First-principles data

Mg6Hf2ZrIn3 (C2/m, No. 12)
functional: LDA
electronic DOS in a window of about ±0.4 eV centered on the Fermi energy: 0.461 states/eV per atom

ZrTi4HfN6 (P3m1, No. 156)
functional: r2SCAN
electronic DOS in a window of about ±0.4 eV centered on the Fermi energy: 0.381 states/eV per atom

ordered LaAs0.5Sb0.5 (R-3m, No. 166)
functional: MS2
electronic DOS in a window of about ±0.4 eV centered on the Fermi energy: 0.175 states/eV per atom

ordered Sc2Hf0.5Ti0.5Ir3 (C2/m, No. 12)
functional: rev-vdW-DF2
electronic DOS in a window of about ±0.4 eV centered on the Fermi energy: 0.513 states/eV per atom

Pt3Ga (Fmmm, No. 69)
functional: PBEsol
electronic DOS in a window of about ±0.4 eV centered on the Fermi energy: 0.861 states/eV per atom
maximum zone-centre phonon frequency ω_max of the modelled cell: 193.2 cm-1

Nb5Sn (P2/m)
functional: HSE06
electronic DOS in a window of about ±0.4 eV centered on the Fermi energy: 0.633 states/eV per atom

Zr4Pd4Li3Ag (Imm2, No. 44)
functional: r2SCAN
electronic DOS in a window of about ±0.4 eV centered on the Fermi energy: 0.540 states/eV per atom
maximum zone-centre phonon frequency ω_max of the modelled cell: 471.2 cm-1

Ti4NbS5Se5 (P3m1, No. 156)
functional: r2SCAN
electronic DOS in a window of about ±0.4 eV centered on the Fermi energy: 0.350 states/eV per atom

HfMoSn2S8 (C2/m)
functional: r2SCAN
electronic DOS in a window of about ±0.4 eV centered on the Fermi energy: 0.433 states/eV per atom

Mg3Y6Cu2Ni (Cmmm), +1% biaxial strain in the (010) plane
functional: PBEsol
electronic DOS in a window of about ±0.4 eV centered on the Fermi energy: 0.848 states/eV per atom
strain-induced change in total energy: 1.085 meV/atom
average of the two in-plane principal stresses (tension taken as positive): 0.782 GPa

Fe2Sb2O7 (C2/m), on the lattice of Fe2As2O7
functional: rMS-RPBEl
electronic DOS in a window of about ±0.4 eV centered on the Fermi energy: 0.248 states/eV per atom
spin polarisation in the vicinity of the Fermi level: -82.99 %
maximum spin magnetic moment on a single atom: 3.686 μB

MoNi2Si3 (R3m, No. 160)
functional: LDA
electronic DOS in a window of about ±0.4 eV centered on the Fermi energy: 0.462 states/eV per atom

rock-salt SnAs (Fm-3m, No. 225)
functional: OFR2
electronic DOS in a window of about ±0.4 eV centered on the Fermi energy: 0.361 states/eV per atom

ordered Sr0.5Ca0.5LaPt4 (C2/m, No. 12)
functional: r2SCAN
electronic DOS in a window of about ±0.4 eV centered on the Fermi energy: 0.615 states/eV per atom
maximum zone-centre phonon frequency ω_max of the modelled cell: 198.3 cm-1
formation energy referenced to the Immm phases of CaLaPt4 and SrLaPt4: 2.796 meV/atom

Nb5Ge (P2/m)
functional: PBEsol
electronic DOS in a window of about ±0.4 eV centered on the Fermi energy: 0.848 states/eV per atom

Pb5Se7 (C2/m, No. 12)
functional: HSE06
electronic DOS in a window of about ±0.4 eV centered on the Fermi energy: 0.313 states/eV per atom

Ta5WCN5 (P3m1, No. 156)
functional: HSE06
electronic DOS in a window of about ±0.4 eV centered on the Fermi energy: 0.178 states/eV per atom

In4Ni4BiSb3 (P-43m)
functional: AM05
electronic DOS in a window of about ±0.4 eV centered on the Fermi energy: 0.424 states/eV per atom

MnZn4 (Im-3m)
functional: HSE06
remark: not the ground state
electronic DOS in a window of about ±0.4 eV centered on the Fermi energy: 0.443 states/eV per atom
maximum zone-centre phonon frequency ω_max of the modelled cell: 275.5 cm-1
maximum spin magnetic moment on a single atom: 4.052 μB

Zr4PtAg (P4/mmm, No. 123)
functional: r2SCAN
electronic DOS in a window of about ±0.4 eV centered on the Fermi energy: 0.586 states/eV per atom

Co2B (I4/mcm, No. 140)
functional: r2SCAN
electronic DOS in a window of about ±0.4 eV centered on the Fermi energy: 0.647 states/eV per atom
spin polarisation in the vicinity of the Fermi level: -60.09 %
maximum spin magnetic moment on a single atom: 1.437 μB
measured: ordered moment = 0.76 μB (tetragonal I4/mcm, for Co, magnetization)

Mn2Ru4Al3In3 (I4/mmm)
functional: LDA+SOC
electronic DOS in a window of about ±0.4 eV centered on the Fermi energy: 0.666 states/eV per atom
maximum spin magnetic moment on a single atom: 2.912 μB
maximum absolute local orbital moment: 0.041 μB

Ba2IrNiO6 (Fm-3m, No. 225)
functional: PBEsol
electronic DOS in a window of about ±0.4 eV centered on the Fermi energy: 0.465 states/eV per atom
spin polarisation in the vicinity of the Fermi level: 8.29 %
Hill shear modulus: 70.54 GPa
Young's modulus E in the Hill approximation: 182.9 GPa
C11: 219.7 GPa
C12: 114.5 GPa

LaNi2P2 (I4/mmm, No. 139)
functional: r2SCAN
remark: doubtful: it relaxed to a cell whose proportions differ from the given one's by over 8%
electronic DOS in a window of about ±0.4 eV centered on the Fermi energy: 0.657 states/eV per atom